Calculated properties

| Compound | Space group | measured | Method | Result |
|---|---|---|---|---|
| BaSrAuN | Cmcm | - | hybrid DFT (HSE06) | calculated min. direct gap 0.13 eV; calculated electronic band gap Eg with SOC included 0.18 eV |
| F12KMg4Na3 | Pm, No. 6 | - | hybrid DFT (HSE06) | calculated min. direct gap 9.13 eV |
| CaF6Pb | Fm-3m, No. 225 | - | hybrid DFT (HSE06) | calculated min. direct gap 5.99 eV |
| Se3Zr | P21/m, No. 11 | optical gap 1.25 eV (Se3Zr type) | hybrid DFT (HSE06) | calculated min. direct gap 1.38 eV; calculated electronic band gap Eg with SOC included 0.95 eV |
| BLiO4Si | I-4, No. 82 | - | r²SCANh | calculated min. direct gap 8.89 eV; calculated density 2.79 g/cm3; E_compound − E_competing phases -7 meV atom⁻¹ |
| Al2Ca5Sb6 | Pbam, No. 55 | optical gap 0.65 eV (Ca5Ga2As6 type, optical absorption) | hybrid DFT (HSE06) | calculated min. direct gap 0.63 eV; calculated electronic band gap Eg with SOC included 0.55 eV |
| GaLaTe2 | P21/m, No. 11 | - | hybrid DFT (HSE06) | calculated min. direct gap 1.57 eV |
| Ca3CdO4 | Cmmm, No. 65 | - | hybrid DFT (HSE06) | calculated min. direct gap 4.48 eV; calculated electronic band gap Eg with SOC included 4.19 eV |
| C2CaO6Sr | Pmc21, No. 26 | - | hybrid DFT (HSE06) | calculated min. direct gap 6.89 eV |
| CoO4Te | P21/c, No. 14 | band gap 2.42 eV (dirutile-type monoclinic, optical absorption spectroscopy) | hybrid DFT (HSE06) | calculated min. direct gap 2.15 eV; calculated density 6.22 g/cm3; E_compound − E_competing phases -68 meV atom⁻¹ |
| F3TlZn | Pm-3m, No. 221 | - | hybrid DFT (HSE06) | calculated min. direct gap 5.22 eV |
| BrClTe | P21/c, No. 14 | - | hybrid DFT (HSE06) | calculated min. direct gap 1.92 eV |